Computed values

When La6Sn3O2 [Cmmm] is calculated with DFT-r2SCAN (remark: the magnetic order is undecided), the site magnetic moment (max.) is 0.13 Bohr magnetons, the saturation magnetisation μ_0M_s is 0.10 T and the magnitude of the spin polarisation of the Fermi-level density of states is 42 %.

When WMo2O8 [Cmmm] is calculated with r2SCAN+rVV10 (remark: the magnetic order is undecided), the site magnetic moment (max.) is 0.12 Bohr magnetons, the saturation magnetisation μ_0M_s is 0.05 T, the magnitude of the spin polarisation of the Fermi-level density of states is 21 % and the lowest energy among non-FM spin configurations, referenced to FM is 3 meV per magnetic atom.

In experiments on Ba2YFe3O8 (P4/mmm), the ordered moment is 3.49 μB (for Fe, 295 K, neutron powder diffraction). We ran DFT-r2SCAN on Ba2YFe3O8 [P4/mmm] and found that its site magnetic moment (max.) is 3.71 Bohr magnetons, its saturation magnetisation μ_0M_s is 0.00 T and its lowest energy among non-FM spin configurations, referenced to FM is -308 meV per magnetic atom.

When Tm4Co2Cd3 [P2/m] is calculated with DFT-r2SCAN (remark: 4f moments left out; the magnetic order is undecided), the site magnetic moment (max.) is 1.23 Bohr magnetons, the saturation magnetisation μ_0M_s is 0.08 T, the magnitude of the spin polarisation of the Fermi-level density of states is 3 % and the lowest energy among non-FM spin configurations, referenced to FM is 4 meV per magnetic atom.

We ran r2SCAN+U+rVV10 on nickel chlorostannate [P-31c] and found that its site magnetic moment (max.) is 1.67 Bohr magnetons, its saturation magnetisation μ_0M_s is 0.00 T and its lowest energy among non-FM spin configurations, referenced to FM is -1 meV per magnetic atom.

When Sr2Ni9Ga [Cmmm] is calculated with DFT-r2SCAN, the site magnetic moment (max.) is 0.64 Bohr magnetons, the saturation magnetisation μ_0M_s is 0.21 T, the magnitude of the spin polarisation of the Fermi-level density of states is 56 % and the lowest energy among non-FM spin configurations, referenced to FM is 30 meV per magnetic atom.

When Mn3CoP4 [Pm] is calculated with DFT-r2SCAN, the site magnetic moment (max.) is 2.36 Bohr magnetons, the saturation magnetisation μ_0M_s is 0.00 T, the magnitude of the spin polarisation of the Fermi-level density of states is 0.00 % and the lowest energy among non-FM spin configurations, referenced to FM is -29 meV per magnetic atom.

When MnFeGe [P3m1] is calculated with DFT-r2SCAN (remark: the magnetic order is undecided), the site magnetic moment (max.) is 3.54 Bohr magnetons, the saturation magnetisation μ_0M_s is 1.72 T, the magnitude of the spin polarisation of the Fermi-level density of states is 27 % and the lowest energy among non-FM spin configurations, referenced to FM is 3 meV per magnetic atom.

When NiCrTe4 [C2/m] is calculated with r2SCAN+rVV10, the site magnetic moment (max.) is 2.94 Bohr magnetons, the saturation magnetisation μ_0M_s is 0.00 T, the magnitude of the spin polarisation of the Fermi-level density of states is 0.00 % and the lowest energy among non-FM spin configurations, referenced to FM is -32 meV per magnetic atom.

We ran r2SCAN+U on MgMnTi2O6 [R3] and found that its site magnetic moment (max.) is 4.14 Bohr magnetons, its saturation magnetisation μ_0M_s is 0.00 T and its lowest energy among non-FM spin configurations, referenced to FM is -3 meV per magnetic atom.

When TiV2 [I4/mmm] is calculated with r2SCAN+rVV10, the site magnetic moment (max.) is 1.73 Bohr magnetons, the saturation magnetisation μ_0M_s is 0.00 T, the magnitude of the spin polarisation of the Fermi-level density of states is 0.00 % and the lowest energy among non-FM spin configurations, referenced to FM is -89 meV per magnetic atom.

We ran r2SCAN+rVV10 on Ba2Ni2Si [R-3m] (remark: the magnetic order is undecided) and found that its site magnetic moment (max.) is 0.08 Bohr magnetons, its saturation magnetisation μ_0M_s is 0.08 T and its magnitude of the spin polarisation of the Fermi-level density of states is 13 %.

We ran DFT-r2SCAN on La2InTe [P4/mmm] (remark: the magnetic order is undecided) and found that its site magnetic moment (max.) is 0.22 Bohr magnetons, its saturation magnetisation μ_0M_s is 0.00 T, its magnitude of the spin polarisation of the Fermi-level density of states is 0.00 % and its lowest energy among non-FM spin configurations, referenced to FM is -6 meV per magnetic atom.

As measured, FeGe (C2/m) has an ordered moment of 0.98 μB (monoclinic (CoGe type), for Fe, 20 K, 2a site, average over incommensurate modulation). As measured, FeGe (cubic B20, P213) has a saturation moment per atom of 0.5 μB. When FeGe [C2/m] is calculated with DFT-r2SCAN, the site magnetic moment (max.) is 2.55 Bohr magnetons, the saturation magnetisation μ_0M_s is 0.93 T, the magnitude of the spin polarisation of the Fermi-level density of states is 23 % and the lowest energy among non-FM spin configurations, referenced to FM is 29 meV per magnetic atom.

When Na4CoO3 [Cc] is calculated with r2SCAN+rVV10, the site magnetic moment (max.) is 2.30 Bohr magnetons, the saturation magnetisation μ_0M_s is 0.00 T and the lowest energy among non-FM spin configurations, referenced to FM is -6 meV per magnetic atom.

We ran DFT-r2SCAN on UZnGe2 [P4/mmm] and found that its site magnetic moment (max.) is 2.02 Bohr magnetons, its saturation magnetisation μ_0M_s is 0.00 T, its magnitude of the spin polarisation of the Fermi-level density of states is 0.00 % and its lowest energy among non-FM spin configurations, referenced to FM is -94 meV per magnetic atom.